Th3P4-type La$_{3}$Te$_{4}$ | r²SCAN | bulk modulus: 54 GPa; vs measured: bulk modulus = 50 GPa (experimental value quoted in Table 1)
MgB$_{9}$N [R-3m] | HSE | calculated least direct gap: 2.43 eV
strontium gold zinc germanide (SrAuZn$_{2}$Ge) [I4mm] | r²SCAN | volume: 20.5 Å³/atom
silver platinum selenide (AgPt$_{2}$Se$_{3}$) [P-3m1] | r2SCAN+rVV10 | density: 10.00 g/cm³ | energy above competing phases: -13 meV/atom | cohesive energy: 4.28 eV/atom
tetragonal AIS | r2SCAN+rVV10 | volume: 24.2 Å³/atom; vs measured: volume = 24.16 Å³/atom (diffraction)
Ba3VO6 [Cmc21] | r2SCAN+U | volume: 19.8 Å³/atom
KTi12Se16 [P-1] | r²SCAN | net moment: 0.00 μB/atom
(102)-oriented intermetallic GdFeAl$_{4}$ surface [Pmma] | r²SCAN | surface energy: 1.50 J/m2
ZnMn$_{2}$Ti$_{3}$(PO$_{4}$)$_{6}$ [R3] | HSE | largest atomic moment: 4.37 μB | magnetisation: 0.26 T | lead of parallel spins over the best other order: 0.0 meV per magnetic atom
MgSb$_{2}$Se$_{4}$ [Cmc2$_{1}$] | r2SCAN+rVV10 | calculated band gap: 1.31 eV
La3ScO6 [R-3] | r²SCAN | electronic permittivity by r2SCAN: 4.10
silver beryllium tin telluride (Ag$_{2}$BeSnTe$_{4}$) [I-4] | HSEsol | calculated band gap: 1.13 eV
HfCuSn [P63mc] | r²SCAN | energy of formation: -0.30 eV/atom
strontium copper oxide (Sr$_{2}$CuO$_{4}$) [I4/mmm] | r2SCAN+DMFT at 600 K, paramagnetic | mass enhancement by DMFT: 1.06 | instantaneous local moment by DMFT: 0.907 μB | lasting local moment by DMFT: 0.04 μB | paramagnet's gap by DMFT: 0.0 eV
TlBa$_{2}$CuHgO$_{5}$ [I4mm] | r²SCAN (remark: not an altermagnet) | spin polarisation of a current along its best direction: 0.00 % | largest altermagnetic splitting: 0.00 eV | mean altermagnetic splitting: 0.000 eV
silver copper gallium selenide (AgCuGa$_{2}$Se$_{4}$) [I-4] | HSE | calculated band gap: 1.32 eV